Simulation summary

Tl2CuF4 (P21/c) by r²SCAN+rVV10 -> largest local moment 0.76 μB, Js 0.10 T, energy of the lowest non-ferromagnetic order relative to the ferromagnetic state 0.0 meV per magnetic atom
Ca6BiO8 (calcium bismuth oxide) (Fm-3m, No. 225) by r²SCAN (remark: the magnetic order is undecided) -> largest local moment 0.05 μB, Js 0.02 T, abs(P(EF)) 32 %, energy of the lowest non-ferromagnetic order relative to the ferromagnetic state 1 meV per magnetic atom
GdAuBi (P63/mmc) by r²SCAN -> largest local moment 7.10 μB, Js 0.00 T, abs(P(EF)) 0.0 %, energy of the lowest non-ferromagnetic order relative to the ferromagnetic state -12 meV per magnetic atom
NaLaNbMoO6 (P21) by r²SCAN -> largest local moment 1.43 μB, Js 0.00 T, energy of the lowest non-ferromagnetic order relative to the ferromagnetic state -80 meV per magnetic atom
Fe2VO4 (iron vanadium oxide) (Imm2, No. 44) by r²SCAN -> largest local moment 3.61 μB, Js 0.32 T; vs measured: Fe2VO4 (cubic inverse spinel, Fd-3m): saturation moment per atom 0.1043 μB (powder, 77 K, magnetometry)
Li5Cu2O8 (Pm, No. 6) by PBE -> largest local moment 0.29 μB, Js 0.07 T, abs(P(EF)) 88 %, energy of the lowest non-ferromagnetic order relative to the ferromagnetic state 19 meV per magnetic atom
K2MnO2 (potassium manganese oxide) (Ibam, No. 72) by PBE -> largest local moment 3.54 μB, Js 0.00 T, energy of the lowest non-ferromagnetic order relative to the ferromagnetic state -319 meV per magnetic atom
LiCuMnO4 (lithium copper manganese oxide) (Imma, No. 74) by r²SCAN+U -> largest local moment 2.65 μB, Js 0.17 T, energy of the lowest non-ferromagnetic order relative to the ferromagnetic state -69 meV per magnetic atom
Sr2HfReO6 (strontium hafnium rhenium oxide) (P21/c, No. 14) by r²SCAN -> largest local moment 1.38 μB, Js 0.00 T, energy of the lowest non-ferromagnetic order relative to the ferromagnetic state -77 meV per magnetic atom
GdRh2BeSi (gadolinium rhodium beryllium silicide) (I4mm, No. 107) by r²SCAN -> largest local moment 7.13 μB, Js 1.10 T, abs(P(EF)) 20 %, energy of the lowest non-ferromagnetic order relative to the ferromagnetic state 19 meV per magnetic atom
AgCoF5 (silver cobalt fluoride) (C2/c, No. 15) by r²SCAN+U -> largest local moment 3.06 μB, Js 0.00 T, energy of the lowest non-ferromagnetic order relative to the ferromagnetic state -26 meV per magnetic atom
intermetallic CoRh9 (C2/m, No. 12) by PBE -> largest local moment 1.82 μB, Js 0.00 T, abs(P(EF)) 0.0 %, energy of the lowest non-ferromagnetic order relative to the ferromagnetic state -30 meV per magnetic atom
intermetallic VGa3 (C2/m, No. 12) by r²SCAN -> largest local moment 1.37 μB, Js 0.00 T, abs(P(EF)) 0.0 %, energy of the lowest non-ferromagnetic order relative to the ferromagnetic state -316 meV per magnetic atom
Ti3Fe2Co2Si (titanium iron cobalt silicide) (P-4m2, No. 115) by r²SCAN (remark: the magnetic order is undecided) -> largest local moment 1.04 μB, Js 0.24 T, abs(P(EF)) 90 %, energy of the lowest non-ferromagnetic order relative to the ferromagnetic state 3 meV per magnetic atom
NaMn6Ge6 (sodium manganese germanide) (P6/mmm, No. 191) by PBE -> largest local moment 2.20 μB, Js 0.80 T, abs(P(EF)) 30 %, energy of the lowest non-ferromagnetic order relative to the ferromagnetic state 17.5 meV per magnetic atom
CrI2 (chromium iodide) (I41/amd, No. 141) by r²SCAN+rVV10 -> largest local moment 3.67 μB, Js 0.00 T; vs measured: CrI2 (Cmc21): ordered moment 2.95 μB (for Cr, 8 K, time-of-flight neutron powder diffraction)
Yb2FeP2 (ytterbium iron phosphide) (Ibam, No. 72) by r²SCAN -> largest local moment 2.79 μB, Js 0.00 T, abs(P(EF)) 0.0 %, energy of the lowest non-ferromagnetic order relative to the ferromagnetic state -18 meV per magnetic atom
LuMn5Bi6 (P-3m1) by r²SCAN -> largest local moment 4.19 μB, Js 0.76 T, abs(P(EF)) 31 %, energy of the lowest non-ferromagnetic order relative to the ferromagnetic state 12 meV per magnetic atom
UFeB2 (uranium iron boride) (Pnma, No. 62) by r²SCAN -> largest local moment 1.53 μB, Js 0.38 T, abs(P(EF)) 46 %
intermetallic LaCo3Ni2 (Cmmm, No. 65) by r²SCAN -> largest local moment 1.82 μB, Js 0.71 T, abs(P(EF)) 65 %, energy of the lowest non-ferromagnetic order relative to the ferromagnetic state 19 meV per magnetic atom
Y3Mn4ZnGa (C2/m) by r²SCAN+rVV10 -> largest local moment 3.92 μB, Js 0.03 T, abs(P(EF)) 3 %, energy of the lowest non-ferromagnetic order relative to the ferromagnetic state -95.5 meV per magnetic atom
Co4AlSi3 (cobalt aluminum silicide) (R3, No. 146) by PBE -> largest local moment 0.26 μB, Js 0.13 T, abs(P(EF)) 73 %, energy of the lowest non-ferromagnetic order relative to the ferromagnetic state 6 meV per magnetic atom
NiAs-type MnSb (P63/mmc, No. 194) by PBE -> largest local moment 3.24 μB, Js 0.91 T, abs(P(EF)) 1 %, energy of the lowest non-ferromagnetic order relative to the ferromagnetic state 31 meV per magnetic atom; vs measured: ordered moment 3.3 μB (powder, for Mn, 293 K, form factor extrapolated to H = 0, neutron diffraction), saturation magnetisation 0.892 T (298 K)
Cs2CuO2 (Immm) by r²SCAN+rVV10 -> largest local moment 0.53 μB, Js 0.00 T, energy of the lowest non-ferromagnetic order relative to the ferromagnetic state -16.7 meV per magnetic atom